First-principles data

1. Ag$_{2}$MgY$_{4}$Zn [No. 166]: r²SCAN bulk modulus 61 GPa
2. BaCuSi4O10 [P4/ncc]: r²SCAN bulk modulus 93 GPa
3. CoHfP [No. 62]: r²SCAN bulk modulus 220 GPa
4. MnO$_{6}$TiW [No. 163]: r2SCAN+U bulk modulus 133 GPa
5. Ba$_{3}$In$_{2}$Sn$_{2}$ [No. 71]: r²SCAN bulk modulus 32 GPa
6. BaSrPtO3 [C2/m]: r²SCAN bulk modulus 106 GPa
7. Ir$_{4}$PdY$_{5}$ [No. 123]: r²SCAN bulk modulus 129 GPa
8. chalcopyrite CuSe$_{2}$Tl: r²SCAN bulk modulus 54 GPa
9. C$_{8}$H$_{8}$Cl$_{4}$N$_{4}$Zn [No. 63]: r2SCAN+rVV10 bulk modulus 20 GPa
10. Ti2Ge [P63/mmc]: r²SCAN bulk modulus 137 GPa
11. La2ZnSi [P21/m]: r²SCAN bulk modulus 54 GPa
12. Ni9GaAl2 [P4/mmm]: r²SCAN bulk modulus 203 GPa
13. SmOF [Pnma]: r²SCAN bulk modulus 137 GPa
14. N$_{2}$WZn [No. 186]: r²SCAN bulk modulus 269 GPa
15. Au$_{4}$Mg$_{5}$Sn [No. 123]: r²SCAN bulk modulus 76 GPa
16. BaCd$_{2}$Ge$_{2}$ [No. 139]: r²SCAN bulk modulus 52 GPa
17. MgTiO3 [P-1]: r²SCAN bulk modulus 75 GPa; vs lab value: MgTiO3 (R-3): bulk modulus = 161 GPa (single crystal, high-pressure single-crystal X-ray diffraction)
18. MnNbRhTi [No. 99]: r²SCAN bulk modulus 153 GPa
19. Au$_{6}$BaZn [No. 166]: r²SCAN bulk modulus 85 GPa
20. Ga2O3 [R3m]: r²SCAN bulk modulus 215 GPa; vs lab value: Ga2O3 (β, C2/m): bulk modulus = 185 GPa (298 K, Voigt average of measured single-crystal stiffnesses)
21. YScAl6 [P-6m2]: r²SCAN bulk modulus 80 GPa
22. CuHPO3·2H2O [P212121]: r²SCAN bulk modulus 52 GPa
23. Ca$_{2}$Ir$_{3}$Sn [No. 166]: r²SCAN bulk modulus 144 GPa
24. AlMoO4 [Cmmm]: r2SCAN+U bulk modulus 246 GPa